Simulation summary

Compound & Space group & Case & Theory & Remark & Result & observed \\
\hline
triclinic Cu$_{16}$Ga$_{15}$WSe$_{24}$S$_{8}$ & P1 & - & r²SCAN & - & density 5.43 g/cm³; energy above competing phases 52 meV/atom; cohesive energy 3.64 eV/atom & - \\
trigonal CsNa$_{5}$Bi$_{2}$ & P3m1 & - & r2SCAN+rVV10 & - & density 3.79 g/cm³; energy above competing phases 33 meV/atom; cohesive energy 1.91 eV/atom; states at Fermi level 0.01 per eV per atom & - \\
rhombohedral RbSmS$_{2}$ & R$\bar{3}$m & - & r2SCAN+rVV10 & - & volume 28 Å³/atom & volume = 28.34 Å³/atom (293 K, diffraction) \\
hexagonal Zr$_{3}$GeN$_{2}$ & P6$_{3}$/mmc & $\mathrm{C_{i}}$ defect & r²SCAN & - & binding energy of one added C atom -1.27 eV; volume that one added C atom takes up 6.8 Å³; change of the cell's net moment with one C atom added 0.00 μB & - \\
monoclinic Ag$_{2}$HgSiTeSe$_{3}$ & Cm & - & a search for surface states (r2SCAN+rVV10) & may differ on a face or cut of like energy; a learned potential puts a cut that couldn't be used 0.08 J/m² lower; a narrow gap among heavy atoms, without spin-orbit coupling & computed reach of empty surface states into the gap 0.00 eV; computed reach of filled surface states into the gap 0.00 eV; computed part of the gap that surface states fill 0.00 eV & - \\
monoclinic La$_{2}$Ti$_{3}$O$_{9}$ & C2/m & - & r2SCAN+rVV10 & - & bulk modulus 206 GPa & - \\
cassiterite (tin dioxide) & - & (110)-oriented surface & r²SCAN & - & semilocal electron affinity 6.49 eV; semilocal ionisation energy 8.26 eV & SnO2 (P42/mnm): electron affinity = 4.9 eV, ionisation energy = 7.9 eV (valence band maximum relative to vacuum) \\
monoclinic YRh$_{16}$Pt$_{7}$ & Cm & (001)-oriented surface & r²SCAN & - & surface energy 2.1 J/m2 & - \\
Y16Hf4N20F & P-4 & no spin & r²SCAN & - & density 7.11 g/cm³; cohesive energy 6.58 eV/atom; states at Fermi level 0.136 per eV per atom & - \\
rhombohedral TlBiS$_{2}$ (thallium bismuth sulfide) & R$\bar{3}$m & - & QSGW with the vertex & - & band gap by QSGW with the vertex 1.07 eV; least direct gap by QSGW with the vertex 1.07 eV & band gap = 0.4 eV \\
B2 PdAl & Pm$\bar{3}$m & (110)-oriented surface, slab: large & RPBE & - & adsorption energy of CO by RPBE -0.32 eV & - \\
trigonal Ca$_{2}$Bi$_{2}$Se$_{5}$ & P$\bar{3}$m1 & (0001)-oriented surface & the study of adsorption in HSE06+D4 (starting from r2SCAN+rVV10's structures) & - & adsorption energy of CO by HSE06+D4 -0.10 eV & - \\
Ta4N5 & I4/m & interstitial He & r²SCAN & - & binding energy of one added He atom -1.10 eV; volume that one added He atom takes up 1.7 Å³; change of the cell's net moment with one He atom added 0.00 μB & - \\
ErCd3 & Cmcm & - & r²SCAN & - & bulk modulus 65 GPa & - \\
cubic V$_{6}$FeAl & Pm$\bar{3}$ & (211)-oriented surface & r²SCAN & - & surface energy 2.7 J/m2 & - \\
orthorhombic TaNiB & Cmcm & (170)-oriented surface, nonmagnetic calculation & r2SCAN+rVV10 & - & work function 4.8 eV & - \\
cubic CaY$_{6}$Te$_{8}$ & Fm$\bar{3}$m & - & r2SCAN+rVV10 & - & elongation of the equilibrium shape 1; flatness of the equilibrium shape 1; mean surface energy of the equilibrium shape 0.556 J/m²; formation energy of a 5 nm particle -1.505 eV per atom & - \\
ZrVGe & I4/mmm & - & r²SCAN & - & density 6.93 g/cm³; energy above competing phases -88 meV/atom; states at Fermi level 0.39 per eV per atom & - \\
Ti3TaN4 & Pm-3m & - & r²SCAN & - & magnetic moment 0.0 μB/atom & - \\
monoclinic TlB$_{15}$As$_{8}$P$_{8}$ & C2 & (110)-oriented surface & r²SCAN & may be polar & surface energy 1.3 J/m2 & - \\
cubic Fe$_{3}$Ni$_{12}$Ge & Im$\bar{3}$m & (111)-oriented surface & RPBE & - & adsorption energy of H by RPBE -0.55 eV; adsorption energy of OH by RPBE -0.21 eV; adsorption energy of H less that of OH by RPBE -0.34 eV & - \\
triclinic Na$_{6}$ScNb$_{3}$Si$_{6}$O$_{24}$ & P1 & $\mathrm{V_{O}}^{×}$ defect & r²SCAN & - & change of the net moment by a vacancy 0.00 μB & - \\
orthorhombic Sc$_{6}$Ni$_{2}$Ge & Immm & (100)-oriented surface, nonmagnetic calculation & r²SCAN & - & work function 2.9 eV & - \\
Y2NiMnO6 & P21/c & - & r²SCAN & - & formation energy -2.9 eV/atom & - \\